Compound, Symmetry, System, Functional, Remark, Result, measured
CuLi7, Fm-3m, -, LDA (VWN), -, DOS within ~0.2 eV of E_F 0.443 states/eV per atom, -
Ni2Ge, P4/nmm, -, GGA-PBEsol, -, DOS within ~0.2 eV of E_F 0.266 states/eV per atom, -
Fe2MnMgN, P4/mmm, -, DFT-LDA, -, DOS within ~0.2 eV of E_F 0.866 states/eV per atom; spin polarization near E_F -20.56 %; largest single-site spin moment (m_max) 1.288 μ_B, -
cubic NbBaO3, -, -, GGA-PBEsol, -, DOS within ~0.2 eV of E_F 0.243 states/eV per atom, -
Ni3Fe, P63/mmc, -, HSE06 hybrid DFT, -, DOS within ~0.2 eV of E_F 0.295 states/eV per atom; spin polarization near E_F -13.86 %; largest single-site spin moment (m_max) 3.462 μ_B, "Ni3Fe (Pm-3m): ordered moment = 2.75 μB (for Fe, neutron diffraction)"
CoIr4Ru3, Amm2, uniaxial [100] strain of -1.5%, GGA-PBEsol, -, "DOS within ~0.2 eV of E_F 1.024 states/eV per atom; energy relative to the unstrained structure 4.159 meV per atom; uniaxial stress (+ tensile, − compressive) -6.914 GPa", -
BaLa4Y4, I4/mmm, -, WC, -, DOS within ~0.2 eV of E_F 1.496 states/eV per atom, -
GdScSi, I4/mmm, +1.5% biaxial strain in the (001) plane, r2SCAN meta-GGA, -, DOS within ~0.2 eV of E_F 0.437 states/eV per atom; spin polarization near E_F 59.70 %; largest single-site spin moment (m_max) 7.019 μ_B, -
NiAs-type BeTe, -, under an applied pressure of 5 GPa, DFT-LDA, -, DOS within ~0.2 eV of E_F 0.161 states/eV per atom; avg. Fermi velocity v_F 5.682 10⁵ m/s, -
Fe3CrS4, P-43m, -, r2SCAN meta-GGA, "doubtful: the cells may be in different spin or electronic states, so their differences needn't come from the stated change", DOS within ~0.2 eV of E_F 0.838 states/eV per atom; spin polarization near E_F -100 %; largest single-site spin moment (m_max) 3.285 μ_B, -
hexagonal SnTi3, -, (0001)-plane biaxial strain: +1%, r2SCAN meta-GGA, "doubtful: the average over energy may be far from the value at the Fermi level itself, and can even change the other way", DOS within ~0.2 eV of E_F 1.041 states/eV per atom, -
Hf5Pb, Cmmm, -, r2SCAN meta-GGA, -, DOS within ~0.2 eV of E_F 0.763 states/eV per atom, -
Ir3V3Ge2Si, P-62m, -, GGA-PBEsol, -, DOS within ~0.2 eV of E_F 0.957 states/eV per atom; spin polarization near E_F 44.37 %; largest single-site spin moment (m_max) 1.158 μ_B, -
Mn3Si, Fm-3m, uniaxial [111] strain of -1%, DFT-LDA, -, "DOS within ~0.2 eV of E_F 1.215 states/eV per atom; avg. Fermi velocity v_F 1.733 10⁵ m/s; spin polarization near E_F 45.44 %; largest single-site spin moment (m_max) 1.590 μ_B; energy relative to the unstrained structure 1.170 meV per atom; uniaxial stress (+ tensile, − compressive) -3.751 GPa", "unstrained Mn3Si (Fm-3m): ordered moment = 0.19 μB (single crystal, for Mn, single-crystal neutron diffraction)"
RhSbS, Pmn21, -1.5% uniaxial strain along [100], rSCAN, -, DOS within ~0.2 eV of E_F 0.029 states/eV per atom, -
Al3NiCoIrZr3, P-6, -, DFT-LDA, -, DOS within ~0.2 eV of E_F 0.533 states/eV per atom, -